First-principles data

[N12-SX] Ca3SiO [Imma]: calculated lowest direct bandgap = 0.469 eV [expt.: band gap 0.87 eV (powder, diffuse reflectance)]
[LDA] Mg3BeSe4 [#160]: calculated lowest direct bandgap = 2.409 eV
[LDA] C6N6O3 [#176]: calculated lowest direct bandgap = 2.224 eV
[HLE17] InGeSbSe4 [R3m]: calculated lowest direct bandgap = 0.179 eV
[HSE06] TlMgCl3 [#221]: calculated lowest direct bandgap = 5.418 eV
[optB88-vdW] Ca2TeI2 [R-3m]: calculated lowest direct bandgap = 3.261 eV
[HSE06] AlGa2In2Sb5 [#160]: calculated lowest direct bandgap = 0.347 eV, reciprocal of the direction-averaged inverse hole effective mass = 0.076 m_e
[HSE12] SnBiSe3 [R-3]: calculated lowest direct bandgap = 0.694 eV
[HSE06+D3(BJ)] 2H-tungsten(IV) selenide, uniaxial [0001] strain of -1%: calculated lowest direct bandgap = 1.919 eV [expt.: unstrained WSe2 (2H, P63/mmc): smallest direct gap 1.78 eV (single crystal, 117 K, A exciton series limit, n = 2 to 5, thickness above 200 nm, exciton absorption series)]
[optB88-vdW] BaRbSb [#194]: calculated lowest direct bandgap = 0.584 eV
[evGW0@r2SCAN] SnSrS2 [#166]: calculated lowest direct bandgap = 2.124 eV
[HSE06] cristobalite-type aluminium orthophosphate [#82], -2% isotropic strain within the (001) plane: calculated lowest direct bandgap = 7.641 eV, strain energy per atom = 1.986 meV/atom, mean in-plane stress (negative in compression) = -0.738 GPa